Simulation summary

When a sheet of MoReS4 is calculated with r2SCAN+rVV10, the workfunction is 4.61 eV.
When In3AlN4 in P3m1 is calculated with HSEsol, the computed energy gap is 1.23 eV.
When orthorhombic CFTS (Cu2FeSnS4) in Fmm2 is calculated with PBE, the length of lattice vector a is 7.732 Å, the b is 7.735 Å, the cell length c is 10.73 Å, the crystal density is 4.449 g/cc, the average nearest-neighbor distance is 2.323 Å and the shortest bond length from Fe to its first coordination sphere is 2.290 Å. Experiment gives Cu2FeSnS4 (stannite, I-42m) a density of 4.4 g/cm³.
When trigonal ZrPt2Se6 (zirconium platinum selenide) in P-3m1 (under uniaxial strain of -2% in the [1-100] direction) is calculated with LDA, the computed energy gap is 0.00 eV.
When cubic aluminum nitride (AlN) in Fm-3m (under +3.6% shear between [001] and [110]) is calculated with PBEsol, the E_strained − E_unstrained is 10.42 meV/atom and the stress in shear is 11.21 GPa.
When β-quartz silica (+1% [0001] uniaxial strain, lateral dimensions fixed) is calculated with CHGNet 0.3.0 (machine-learned potential), the E_strained − E_unstrained is 0.777 meV/atom and the σ (uniaxial, tension positive) is 1.853 GPa.
We ran revTPSS on orthorhombic Hf2GeSiO8 in Imm2 and found that its enthalpy of formation is -2.74 eV/atom.
When TlBr in F-43m is calculated with r²SCAN, the average electron effective mass is 0.67 m_e. When TlBr (Pm-3m) is measured, the electron mass is 0.52 m_e (polaron mass, cyclotron resonance).
When Zn2STe in P3m1 is calculated with PBE, the length of lattice vector a is 4.112 Å, the cell length c is 6.755 Å, the crystal density is 4.875 g/cc, the average nearest-neighbor distance is 2.443 Å, the shortest bond length from S to its first coordination sphere is 2.352 Å and the maximum distance from S to its first-shell neighbors is 2.467 Å.
When cubic cesium silver indium chloride (Cs2AgInCl6) in Fm-3m (in the Cs2AgInBr6 lattice) is calculated with r2SCAN+D3(BJ)+SOC, the average electron effective mass is 0.31 m_e.
We ran LDA on orthorhombic Hf2ZrNbO8 (hafnium zirconium niobium oxide) in Pmm2 and found that its V/N is 10.4 A^3/atom.
When orthorhombic HfZr2TiO8 (hafnium zirconium titanium oxide) in C222 (biaxial ε∥ = +3%, (001) plane) is calculated with PET-OMAD-S (machine-learned potential), the E_strained − E_unstrained is 12.79 meV/atom and the average in-plane stress (tensile positive) is 5.186 GPa.
We ran PBE on an isolated sheet of Zr3SSe5 and found that its valence band maximum below the vacuum level is 5.68 eV.
We ran PBE on trigonal GeSiO4 in P-3m1 and found that its hole effective mass (harmonic mean over directions) is 1.957 m_e.
We ran r2SCAN+rVV10 on hexagonal W3MoS8 (tungsten molybdenum sulfide) in P-6m2 and found that its bulk modulus B is 60 GPa.
When cubic Pt-Fe compound PtFe in Pm-3m is calculated with PBE (remark: not the ground state), the V/N is 14.4 A^3/atom. As measured, PtFe (P4/mmm) has a volume of 13.80 Å³/atom (diffraction).
We ran B3LYP on tetragonal TaVO5 (tantalum vanadium oxide) in I4mm and found that its computed lowest direct bandgap is 1.687 eV.
When trigonal Al3P2As in P3m1 (under uniaxial strain of -1% in the [0001] direction) is calculated with PBEsol, the length of lattice vector a is 3.926 Å, the cell length c is 9.499 Å, the crystal density is 2.852 g/cc, the average nearest-neighbor distance is 2.374 Å, the shortest bond length from P to its first coordination sphere is 2.358 Å and the maximum distance from P to its first-shell neighbors is 2.386 Å.
When trigonal Ga3InSe3S in P3m1 ((0001)-plane biaxial strain: +1.6%, cell clamped out of plane) is calculated with r2SCAN+rVV10, the computed lowest direct bandgap is 0.847 eV.
We ran r²SCAN on Mo3WS8 in Imm2 (+1.5% uniaxial strain along [100], other dimensions held) (remark: doubtful) and found that its average electron effective mass is 0.61 m_e.
When monoclinic AlGa3O6 (aluminum gallium oxide) in Cm is calculated with MACE-MPA-0 (machine-learned potential) (remark: without LO-TO splitting), the top zone-centre optical mode is 729 cm^-1.
When TaNb2C3 in P-6m2 is calculated with PET-OMAD-S (machine-learned potential), the bulk modulus B is 264 GPa.
When an isolated sheet of GaCuSeTe is calculated with revPBE, the computed energy gap is 0.00 eV.
We ran PBE+D3(BJ) on rhombohedral indium monosulfide (InS) in R3m and found that its enthalpy of formation is -0.61 eV/atom. When InS (Pnnm) is measured, the formation enthalpy is -33 kcal/mol, or -0.716 eV/atom (298 K).